Sr4CdGe3 [Pmm2] by DFT-r2SCAN -> ΔH<sub>f</sub> -0.6 eV/atom
NaScF4 [P4/nbm] by DFT-PBEsol -> volume 12 Å³ per atom; vs experiment: NaScF4 (P31): volume 12.50 Å³/atom (293 K, diffraction)
TiWTc2 [I4/mmm] by DFT-r2SCAN -> ΔH<sub>f</sub> -0.4 eV/atom
hexagonal PtCs<sub>2</sub> [P6<sub>3</sub>/mmc] by DFT-r2SCAN -> volume 38 Å³ per atom
tetragonal Mo<sub>2</sub>LaTlO<sub>8</sub> [I-4] by DFT-r2SCAN -> net magnetic moment μ 0.0 Bohr magnetons per atom
tetragonal SnPb<sub>2</sub>BrF<sub>5</sub> [P4mm] by r2SCAN+rVV10 -> ΔH<sub>f</sub> -2.3 eV/atom
monoclinic Rb<sub>2</sub>TeI<sub>2</sub>Cl<sub>4</sub> [C2/m] by r2SCAN+rVV10 -> volume 34 Å³ per atom
monoclinic VO<sub>2</sub>F [Cc] by r2SCAN+rVV10 -> density 3.65 g/cm3, decomposition energy ΔE<sub>d</sub> (compound minus competing phases) 51 meV atom⁻¹, atomisation energy per atom 5.50 eV/atom
rhombohedral Ca<sub>3</sub>GeS<sub>4</sub> [R3m] by r2SCAN+rVV10 -> electron band mass 0.26 m₀
tetragonal AuPtSc<sub>2</sub>Sb<sub>2</sub> [P-4m2] by DFT-r2SCAN -> r2SCAN electron-phonon resistivity at 300 K in the lowest-resistivity direction 121.83 μΩ cm, resistivity anisotropy ρ<sub>max</sub>/ρ<sub>min</sub> (r2SCAN) 1.01, phonon contribution to the resistivity at 77 K (Ziman formula, r2SCAN meta-GGA) 25.55 μΩ cm, r2SCAN phonon-limited TCR at 300 K 0.35 % per K, electron transport lifetime τ<sub>tr</sub> at 300 K (Drude model, r2SCAN) 4.2 fs, ħω_p (r²SCAN) 3.09 eV
monoclinic Zn<sub>2</sub>Li<sub>2</sub>SiTe<sub>5</sub> [C2] by DFT-r2SCAN -> electron band mass 1.25 m₀
orthorhombic Sn<sub>3</sub>GeTeS<sub>3</sub> [Pmn2<sub>1</sub>] by an independent-particle absorption spectrum (r2SCAN, shifted to HSE06's gap) (remark: by direct transitions alone, 0.33 eV above the indirect gap) -> photon energy at α = 1 × 10⁴ cm⁻¹ 1.39 eV
rhombohedral PaSrN<sub>2</sub> [R-3m] by DFT-r2SCAN -> volume 17 Å³ per atom
orthorhombic Ca<sub>6</sub>SiN<sub>2</sub>Se [Imm2] by DFT-HSE06 -> computed direct gap E<sub>g</sub>^dir 1.06 eV, density 2.88 g/cm3, decomposition energy ΔE<sub>d</sub> (compound minus competing phases) -6 meV atom⁻¹
rhombohedral TaLuC<sub>2</sub> [R-3m] by DFT-r2SCAN -> net magnetic moment μ 0.0 Bohr magnetons per atom
rhombohedral Hg<sub>3</sub>GeF<sub>6</sub> [R-3] by rev-vdW-DF2 -> net magnetic moment μ 0.0 Bohr magnetons per atom
LiSc2MoSi2 [P21/m] by DFT-r2SCAN -> volume 17 Å³ per atom
trigonal HfIn<sub>2</sub>S<sub>5</sub> [P-3m1] by r2SCAN+rVV10 -> volume 24 Å³ per atom
tetragonal Pt<sub>2</sub>Na<sub>3</sub>B [P4/mbm] by r2SCAN, for the best-conducting or the mean polarisation (remark: above a zero of ε1 at 1.41 eV that is too damped to count) -> energy of the lowest-lying plasmon mode for the most conducting or the mean polarization 7.53 eV
insizwaite (Bi<sub>2</sub>Pt) by DFT-PBEsol -> computed E<sub>g</sub> 0.0 eV; vs experiment: band gap 0 eV (a metal, no gap)
rhombohedral Nb<sub>2</sub>Sc<sub>6</sub>C<sub>5</sub> [R-3m] by a sum over the Fermi surface (r2SCAN on LDA's structure, without spin-orbit coupling) -> resistivity times electron mean free path along the axis where the product is largest 377.4 10⁻¹⁶ Ω m², transport spin polarization (negative if minority spins dominate) 0.0 %
cubic CrCs<sub>2</sub>Cl<sub>6</sub> [Fm-3m] by r2SCAN+rVV10 (remark: the magnetic order is undecided) -> net magnetic moment μ 0.0 Bohr magnetons per atom
monoclinic MgCa<sub>4</sub>Si<sub>2</sub>N<sub>6</sub> [C2/m] by DFT-r2SCAN -> volume 14 Å³ per atom
tetragonal Li<sub>3</sub>BrF<sub>2</sub> [I4/mmm] by DFT-r2SCAN -> net magnetic moment μ 0.0 Bohr magnetons per atom